DFT results

With HSE06, we obtain for a sheet of In2SeTe (-2% uniaxial strain in its plane, at right angles to a shortest lattice vector) (remark: doubtful) an E_vac − E_CBM of 3.77 eV. In experiments on Au (Fm-3m), the bulk modulus is 173.2 GPa (fcc, 293 K). Calculations on Au (Fm-3m) with PBEsol yield a bulk modulus of 174 GPa. With PBEsol, we obtain for HfTi2O6 (C2) a static dielectric constant ε0 of 6.4. Calculations on GaN3ScY (Imm2, No. 44) with PBEsol yield a softest optical mode frequency at q = 0 (negative if unstable) of -163.7 cm⁻¹. Calculations on C2NbTa (P-6, No. 174) (+2.4% biaxial strain in the (0001) plane) with PET-MAD-S 1.6 (machine-learned potential) yield a ΔE vs. the undeformed cell of 23.62 meV per atom and an average of the two in-plane principal stresses (tension taken as positive) of 12.61 GPa. With GFN1-xTB (tight binding), we obtain for C7Si6Sn (R3m, No. 160) a calculated energy band gap of 1.84 eV. With PBEsol, we obtain for AsBaCdF (P4/nmm, No. 129) a volume per atom of 22.6 Å³ per atom. With EAM (force field), we obtain for Mo2W (Fmmm, No. 69) a volume per atom of 15.8 Å³ per atom. With SevenNet-l3i5 (machine-learned potential), we obtain for NbO8Zr3 (Pmm2, No. 25) an E_form of -3.03 eV/atom. With HSE06@PBE, we obtain for yttrium orthoaluminate (Pnma, No. 62) a calculated Eg^dir of 7.702 eV. With PBEsol, we obtain for CuInO (Cmme, No. 67) an a of 5.920 Å, a b-axis lattice constant of 8.451 Å, a lattice constant c of 4.106 Å, a ρ of 6.285 g/cc and a nearest-neighbor distance averaged over all atoms of 1.988 Å. With PBEsol, we obtain for CaMnSb2 (I4/mmm, No. 139) (at 8 GPa) a volume per atom of 21.1 Å³ per atom. Calculations on AgFe5Ni4Pt2 (Pmm2, No. 25) (+0.75% shear strain between [010] and [001]) with TPSS yield an electronic density of states near the Fermi level (within about 0.4 eV) of 0.770 states/eV per atom, a spin polarisation of the electronic states near the Fermi level of -49.35 % and a largest local magnetic moment (spin contribution) of 2.844 μB. With PBE+D3(BJ), we obtain for AlGaPSb (P3m1, No. 156) an E_form of -0.23 eV/atom. Calculations on MgNi4S6 (R-3, No. 148) with TPSS (remark: doubtful: it includes the strain energy of another functional's geometry) yield an E_form of -0.40 eV/atom. With PBE, we obtain for La2SSe2 (P-6m2, No. 187) a c13 of 12.44 GPa, a c33 of 109.2 GPa, a c44 of 5.72 GPa, a νH of 0.397, a longitudinal wave velocity of the polycrystalline aggregate of 3.729 km/s and a polycrystalline shear wave velocity of 1.539 km/s. With PBE, we obtain for FeCoB (Pbcm) (+1.5% uniaxial strain along [001]) an electronic density of states near the Fermi level (within about 0.4 eV) of 0.847 states/eV per atom, a spin polarisation of the electronic states near the Fermi level of -38.88 %, a largest local magnetic moment (spin contribution) of 2.051 μB, a ΔE vs. the undeformed cell of 1.391 meV per atom and a σ_uniaxial (tensile > 0) of 3.666 GPa. With LDA, we obtain for Ge4Si3Sn (P-43m, No. 215) (-2.25% biaxial strain in the (111) plane) a calculated Eg^dir of 0.175 eV. Experiment gives Ge7Mg6Ni16 (Fm-3m) a = 11.532 Å (Debye-Scherrer powder X-ray diffraction). Calculations on Ge7Mg6Ni16 (Fm-3m, No. 225) with PBE yield an a of 11.53 Å. Experimentally, SiO2 (quartz, P3121) at ambient pressure has a band gap of 9.0 eV (approximate). Calculations on alpha-quartz SiO2 (P3221) (at 3 GPa) with GW (G0W0@PBE) yield a calculated energy band gap of 9.24 eV. Experiment gives unstrained SiC (21R, R3m) a = 3.08, c = 52.89 Å. Experiment gives unstrained SiC (hexagonal, P63mc) a density of 3.17 g/cm³ (single crystal, specific gravity). With PBEsol, we obtain for 24R-silicon carbide (-1.5% biaxial strain in the (0001) plane) an a of 3.035 Å, a lattice constant c of 60.64 Å, a ρ of 3.304 g/cc, a nearest-neighbor distance averaged over all atoms of 1.866 Å, a shortest bond length from C to its first coordination sphere of 1.865 Å and a longest C–X distance (X = first-shell neighbor) of 1.890 Å. Calculations on Sr2TiMnO6 (P4/mmm) (-1% uniaxial strain along [100]) with LDA (remark: not the ground state) yield a magnetic moment of 0.30 μB per atom. With PET-MAD-S 1.6 (machine-learned potential), we obtain for GeSc2Se2Te2 (R3m) a c44 of 3.54 GPa. With PET-MAD-S 1.6+D3(BJ) (machine-learned potential), we obtain for CaIn2Se4 (I-4, No. 82) an E_form of -1.09 eV/atom.